First-principles data

crystal; symmetry; case; method; remark; result; experiment
BaHfN2; R3m; -1.2% isotropic strain within the (0001) plane; PBEsol; -; V/N 19 Å^3/atom; -
PtMoS2Te2; P-6m2; -; PBE; -; calculated bandgap 0.0 eV; -
Co2IrNiAs2; P-62m; -; PET-OMat-S (machine-learned potential); -; V/N 13 Å^3/atom; -
RuCoInAl; P4mm; -; MACE-MPA-0 (machine-learned potential); -; formation energy -0.2 eV per atom; -
rock-salt LaAs; Fm-3m; -; PET-OMat-S (machine-learned potential); -; V/N 30 Å^3/atom; volume = 29.09 Å³/atom (diffraction)
sodium manganese dioxide (NaMnO2); P2/c; -; SevenNet-l3i5+D3(BJ) (machine-learned potential); -; V/N 11 Å^3/atom; NaMnO2 (C2/m): volume = 10.70 Å³/atom (diffraction)
RhCo; P3m1; P3m1-ordered, unlike-pair fraction 12%; PBEsol; -; V/N 12 Å^3/atom; -
La2O2In2Se3S; -; sheet, cell parameters taken from La2O2Bi2Se3S; PBE; -; work function Φ 6.1 eV; -
Cs3RbF4; Cmmm; -; PET-MAD-S 1.6 (machine-learned potential); -; lowest Γ-point phonon frequency excluding acoustic modes (imaginary reported as negative) 44.98 1/cm; -
HfSnS4; P-3m1; +1.2% isotropic strain within the (0001) plane; PBE+D3(BJ); -; V/N 23 Å^3/atom; -
ScGe2SbTe5; P3m1; -; PBE; -; calculated minimum direct band gap 0.422 eV; -
Sc5AlIn2N8; P2; -0.75% biaxial strain in the (001) plane; PBEsol; -; "lattice constant a 5.449 Å; b lattice parameter 6.258 Å; lattice parameter c 5.506 Å; mass per unit volume 5.559 g cm⁻³; mean nearest-neighbor separation 2.169 Å; shortest In nearest-neighbour distance 2.259 Å"; -
Co4Al3Fe; Im-3m; -; PBE; -; V/N 12 Å^3/atom; -
Cd3SSeTe; P3m1; -; PET-OMat-S+D3(BJ) (machine-learned potential); -; formation energy -0.5 eV per atom; -
cobalt ditelluride (CoTe2); Pa-3; -; rev-vdW-DF2; -; calculated bandgap 0.0 eV; CoTe2 (Pnnm): band gap = 0 eV (a metal, no gap)
In2AlAs2Sb; Imm2; -; PET-OMAD-S (machine-learned potential); -; "Hill-averaged shear modulus GH 25.69 GPa; Hill-averaged Young's modulus 66.26 GPa; νH 0.290; hardness (Vickers, empirical estimate) 3.879 GPa; polycrystalline longitudinal sound velocity 4.105 km s⁻¹; polycrystalline shear wave velocity 2.234 km s⁻¹"; -
Ge3Si3C2; Pmm2; +2.4% biaxial strain in the (001) plane; PBEsol; -; V/N 16 Å^3/atom; -
TiSn3S8; R-3m; -; r2SCAN; -; directionally averaged hole effective mass (harmonic mean) 0.981 m_0; -
potassium monofluorophosphate (K2PO3F); Pnma; -; HSE06@PBE; -; calculated minimum direct band gap 6.470 eV; -
Sr2Zr2Se3Te3; Amm2; -; vdW-DF-cx; -; average DOS within approximately ±0.2 eV of the Fermi level 0.195 states/eV per atom; -
MgZn3O4; I-42m; -; PBE+D4; -; calculated bandgap 1.3 eV; MgZn3O4 (alloy, P63mc): band gap = 3.83 eV (film, optical absorption)
Ti3V2Si3; P63/mcm; +1.5% isotropic strain within the (10-10) plane; PBE; -; calculated bandgap 0.0 eV; -
CuAl3; Pm-3m; -; PBEsol; doubtful; mean Fermi velocity ⟨vF⟩ 12.79 10⁵ m/s; -
cubic cadmium fluoride; -; -1.5% strain applied along the [110] axis; vdW-DF-C09; -; V/N 13 Å^3/atom; unstrained CdF2 (Fm-3m): volume = 13.03 Å³/atom (diffraction)
ordered PtSi0.5Ge0.5; Pmc21; +0.5% isotropic strain within the (001) plane; PBE; -; "longest Pt–neighbour distance in the first coordination sphere 3.003 Å; out-of-plane strain ε⊥ for the (001) orientation -0.498 %"; -
BiVSe4; P-6m2; -; r2SCAN+rVV10; -; net magnetization 0.2 μB per atom; -
CdZnSn2O6; R3; -2.4% biaxial strain in the (0001) plane, other dimensions held; PBE; -; "directionally averaged hole effective mass (harmonic mean) 2.247 m_0; energy difference ΔE with respect to the unstrained lattice 18.81 meV/atom; ⟨σ∥⟩ (tension positive) -10.07 GPa"; -
FeCoAgPb; F-43m; at 12 gigapascals; PBE; -; calculated bandgap 0.0 eV; -
BN; F-43m; -; LDA+SOC; -; calculated bandgap 4.3 eV; band gap = 6.22 eV (zincblende)
LaH2F; P6/mmm; -; PBEsol; -; V/N 17 Å^3/atom; -
MoSiC2; P-4m2; -; r2SCAN; -; V/N 12 Å^3/atom; -
Ga5AlN6; Cm; -; GFN1-xTB (tight binding); without LO-TO splitting; ω_max(Γ) 514 1/cm; -